DFT results

Crystal  Space group  System  Theory  Remark  Result  observed
V₃PdN (vanadium palladium nitride)  Pm-3m  -  PBEsol  -  mean atomic volume 11.8 Å³ per atom  -
SrV₂O₆ (strontium vanadium oxide)  C2/m  +1.6% biaxial strain in the (010) plane  r2SCAN  -  static dielectric constant 18.9  -
double perovskite Ba₂ScSbO₆  -  +0.75% biaxial strain in the (001) plane  AM05  -  average ε∞ 4.550; long-wavelength refractive index n∞ averaged over polarisation directions 2.133; refractive index difference ne − no 0.003  -
Pd-Au-Sn compound PdAuSn₄  P4/mmm  -  r2SCAN+SOC  -  electronic DOS in a window of about ±0.2 eV centered on the Fermi energy 0.407 states/eV per atom  -
HgPSeS₂  C2/m  on the lattice of ZnPSeS2  DD-PBE0  -  calculated smallest direct gap 2.022 eV  -
Mn-Ir compound MnIr₂  Cmmm  +3.6% uniaxial strain along [010]  BEEF-vdW  -  magnetic moment per atom 0.86 μB per atom  -
ZrCu₃S₄ (zirconium copper sulfide)  I-42m  -  vdW-DF3-opt2  -  enthalpy of formation -0.73 eV/atom  -
Pb₂AlTaO₆ (lead aluminum tantalum oxide)  Fm-3m  -  LDA  -  mean atomic volume 11.7 Å³ per atom  -
Cd3HgZn2TeSe5  Cm  -  r2SCAN  -  mean atomic volume 27.8 Å³ per atom  -
Ag₂HfP₂ (silver hafnium phosphide)  P-3m1  -  HSE06  doubtful  calculated smallest direct gap 0.396 eV  -
BeZn₂STeSe  C2  -  r2SCAN  -  static dielectric constant 9.6  -
Fe-Co-Ni compound Fe₂Co₃Ni  C2/m  -  PBEsol  -  bulk modulus B0 224 GPa  -
Sc3InO  Pm-3m  -  LAK  -  mean atomic volume 18.3 Å³ per atom  -
In₂SbN  P-4m2  -  PET-OMAD-S (machine-learned potential)  -  mean atomic volume 23.6 Å³ per atom  -
SiTe₂F₅  C2/m  -  LDA  doubtful: it includes the strain energy of another functional's geometry  enthalpy of formation -2.34 eV/atom  -
BaSr₃Cl₄Br₄  I4mm  -  PET-OMAD-S (machine-learned potential)  -  polycrystalline transverse sound velocity 1.759 km/s; Debye temperature from elastic wave velocities 187.1 K  -
CaAlGa₃O₇ (calcium aluminum gallium oxide)  P1  +1% uniaxial strain along [010]  DD-RSH-CAM  -  calculated energy gap 6.98 eV  -
MnFeSi₈ (manganese iron silicide)  Cmmm  -  HSE06  -  magnetic moment per atom 0.23 μB per atom  -
Ge₂STe  Cm  +1% biaxial strain in the (001) plane  HSE06  -  mean atomic volume 24.8 Å³ per atom  -
Pb₃MgSe₂Te₂  R3m  -  PBEsol  -  Debye temperature from elastic wave velocities 197.5 K  -
Al2GeO5  Cmcm  -  MACE-MPA-0 (machine-learned potential)  -  mean atomic volume 10.2 Å³ per atom  -
AuAlSe₂ (gold aluminum selenide)  C2/c  -  PET-OMat-S (machine-learned potential)  -  VRH shear modulus G 25.65 GPa; modulus of elasticity (Hill average) 66.82 GPa; ω_max(Γ) of the simulation cell 354.3 cm-1; Poisson's ratio from the Hill-averaged bulk and shear moduli 0.303; polycrystalline longitudinal sound velocity 3.618 km/s; polycrystalline transverse sound velocity 1.925 km/s  -
La₄GaPS₂  P2/m  -  HISS+SOC  -  calculated energy gap 0.00 eV  -
AsNO  Cc  -  G0W0+BSE  -  lowest direct exciton binding energy 0.903 eV; lowest optically allowed excitonic transition energy 4.628 eV; index of refraction n at a wavelength of 589 nm accounting for electron-hole attraction 1.983  -
GaO  Imm2  -  r2SCAN  -  cell length a 3.083 angstrom; b-axis lattice constant 8.151 angstrom; cell parameter along the c axis 4.870 angstrom; D_calc 4.654 g/cc; mean NN distance 1.891 angstrom; Ga–neighbour distance averaged over the 3 closest atoms 1.893 angstrom  -
A15 Cr₃Pt  Pm-3n  -  PBEsol  -  mean atomic volume 12.3 Å³ per atom  volume = 13.08 Å³/atom (diffraction)
alpha-B  R-3m  +2.25% uniaxial strain along [11-20], other dimensions held  MACE-MPA-0 (machine-learned potential)  -  E_strain 3.672 meV atom⁻¹; uniaxial stress (tension positive) 7.061 GPa  -
Cd₂Be₂S₃Se  R3m  -0.5% uniaxial strain along [1-100]  r2SCAN+rVV10  -  calculated energy gap 2.03 eV  -
Hf-Pd-Zn compound HfPdZn₄  P6/mmm  -  r2SCAN  -  electronic DOS in a window of about ±0.2 eV centered on the Fermi energy 0.266 states/eV per atom; isotropically averaged Drude plasma energy 4.731 eV; Drude ħω_p (ab-plane component) 4.438 eV; c-axis unscreened plasma energy 5.267 eV; bulk resistivity × MFP, directional mean 16.65 10⁻¹⁶ Ω m²; ρ0λ within the basal plane 18.69 10⁻¹⁶ Ω m²  -
Ag-Au-In compound AgAuIn₄  P4/mmm  -  LDA  -  mean atomic volume 22.4 Å³ per atom  -
A-type La₂O₃  -  +1.8% shear strain between [1-100] and [0001]  r2SCAN  -  wavenumber of the lowest-lying optical phonon at the Brillouin zone centre (negative if imaginary) 102.0 cm-1; direction-averaged lattice contribution to the thermal conductivity at room temperature 3.935 W m⁻¹ K⁻¹; κL perpendicular to c at room temperature 3.973 W m⁻¹ K⁻¹; κph ∥ c at room temperature 3.860 W m⁻¹ K⁻¹; orientation-averaged phonon thermal conductivity at room temperature for isotopically pure material 3.936 W m⁻¹ K⁻¹  -
RbTl₂NbSe₄ (rubidium thallium niobium selenide)  I-42m  -  r2SCAN  -  static dielectric constant 15.0  -